Calculated properties

Q: What does r2SCAN+rVV10 give for BiInNbTe₅ [P3, #143]?
A: The atomic volume is 33.3 Å³/atom.

Task: estimate the r2SCAN+rVV10 result for Sn₂TeS [R-3m, #166].
Answer: atomic volume 27.7 Å³/atom

Task: estimate the r2SCAN+rVV10 result for silicon dioxide [C2, #5].
Answer: atomic volume 17.0 Å³/atom
Experimentally, SiO2 (P3221) has a volume of 12.55 Å³/atom (diffraction).

Task: estimate the r2SCAN+U result for Cs₄Cu₄MgCoAlF₂₄ [P2/m, #10].
Answer: atomic volume 15.2 Å³/atom

Task: estimate the r2SCAN result for CaCuMgVSe₄ [P2₁/m, #11].
Answer: atomic volume 21.2 Å³/atom

Q: What does r2SCAN+rVV10 give for NaHgIn3Sb4 [P-43m]?
A: The atomic volume is 32.3 Å³/atom.

Q: What does r2SCAN+rVV10 give for Ag₃ZrNbS₅ [P4mm, #99]?
A: The atomic volume is 18.6 Å³/atom.

Task: estimate the r2SCAN+rVV10 result for Rh₂SiSe₅ [Pnnm, #58].
Answer: atomic volume 20.5 Å³/atom

Task: estimate the r2SCAN result for Sr5O3 [P-3].
Answer: atomic volume 26.4 Å³/atom

Task: estimate the r2SCAN+rVV10 result for TiV₂S₇ [P-1, #2].
Answer: atomic volume 18.5 Å³/atom

Task: estimate the r2SCAN+rVV10 result for Ni₂GeTe₅ [P-3m1, #164].
Answer: atomic volume 24.1 Å³/atom

Q: What does r2SCAN give for Ti₃Mn₂H₂ [I4/mmm, #139]?
A: The atomic volume is 11.3 Å³/atom.

Task: estimate the HSE06 result for NiGeO₂ [P1, #1].
Answer: atomic volume 13.0 Å³/atom

Q: What does r2SCAN give for Mo₄Si [P2₁3, #198]?
A: The atomic volume is 15.1 Å³/atom.

Task: estimate the r2SCAN result for Mo₅Si₂ [Pmmm, #47].
Answer: atomic volume 14.5 Å³/atom

Task: estimate the r2SCAN+rVV10 result for AlSnAsO₄ [Pnma, #62].
Answer: atomic volume 12.9 Å³/atom

Q: What does r2SCAN+rVV10 give for Cu₄AlP₂ [Amm2, #38]?
A: The atomic volume is 14.8 Å³/atom.

Q: What does r2SCAN+rVV10 give for Cu₂VS₂ [P1, #1]?
A: The atomic volume is 15.3 Å³/atom.

Q: What does r2SCAN give for MnFe₆ [P-6m2, #187]?
A: The atomic volume is 12.4 Å³/atom.

Q: What does r2SCAN give for CaZn₂Cl₆ [P-31m, #162]?
A: The atomic volume is 22.9 Å³/atom.

Q: What does r2SCAN give for RbTiCdAs₂ [Pnma, #62]?
A: The atomic volume is 26.5 Å³/atom.

Task: estimate the r2SCAN result for Mn₂SiO₅ [C2/c, #15].
Answer: atomic volume 11.1 Å³/atom

Q: What does r2SCAN give for KBa3Ni2Sb2O12 [R3m]?
A: The atomic volume is 13.5 Å³/atom.

Q: What does r2SCAN+U give for Cu₃O₂ [I4₁/amd, #141]?
A: The atomic volume is 11.7 Å³/atom.